Computed values

BeZn4Se3Te2 (Imm2), Li at the Zn position (site 2 of 4), 1 in 12 / r2SCAN+D3(BJ) / calculated largest energy gap near the Fermi level: 1.746 eV / calculated electronic gap between occupied and empty levels: 0.000 eV
MgLaRu (P-62m) / DFT (r2SCAN) / ΔHf: -0.16 eV atom⁻¹
TaNb3C2N2 (P-6m2), (11-20) surface, 4.5 Å film / mBEEF / density of states N(E) averaged over approximately EF ± 0.2 eV: 0.653 states/eV per atom
La3RhAl3Sn2 (P-62m) / DFT (PBEsol) / bulk elastic modulus: 75 GPa
TaW5 (C2/m), (110) surface, 9.0 Å film / r2SCAN+SOC / calculated band gap: 0.00 eV
Co2PtNi8 (C2/m), (100) face, 12.3 Å film / hybrid DFT (HSE06) (remark: doubtful: the cells may be in different spin or electronic states, so their differences needn't come from the stated change) / magnetization M: 1.06 Bohr magnetons per atom
Rh3CuGa4 (C2/m), Co at the Rh position (12-fold site), 1 in 12 / r2SCAN+rVV10 (remark: doubtful: it includes the strain energy of another functional's geometry) / ΔE_sub: 1.10 eV
CaRu2S4O2 (C2) / hybrid DFT (HSE06) / calculated band gap: 0.00 eV
PdAu4Ag5 (P4/mmm) / DFT-LDA / density of states N(E) averaged over approximately EF ± 0.4 eV: 0.330 states/eV per atom
HfTi3Ta4Si4 (Amm2) / DFT (PBEsol) / volume: 16.5 Å³ per atom
Ti3B4 (C2/m), In at the Ti position (7-fold site), 1 in 15 / r2SCAN+SOC (remark: doubtful: it includes the strain energy of another functional's geometry) / ΔE_sub: 3.69 eV
BaSr2ZnF8 (P2/m) / HSEsol / calculated largest energy gap near the Fermi level: 7.355 eV / calculated electronic gap between occupied and empty levels: 7.355 eV
orthorhombic IrSi, (110) face, 9.8 Å film / r2SCAN+D3(BJ) / density of states N(E) averaged over approximately EF ± 0.2 eV: 0.347 states/eV per atom
TiTaAlN (P-6m2), (11-20) surface, 7.5 Å film / r2SCAN+SOC (remark: doubtful: it includes the strain energy of another functional's geometry) / specific surface energy: 2.42 J m-2
Ga2AlBAs4 (Cm), (010) surface, 5.7 Å film / optPBE-vdW / IP: 5.27 eV
Ba2V2O7 (C2/m) / HSE12s / calculated minimum direct band gap: 5.433 eV / hole effective mass (harmonic mean over directions): 2.750 m0; vs observed: Ba2V2O7 (P-1): band gap = 3.09 eV (powder, UV-visible absorption edge)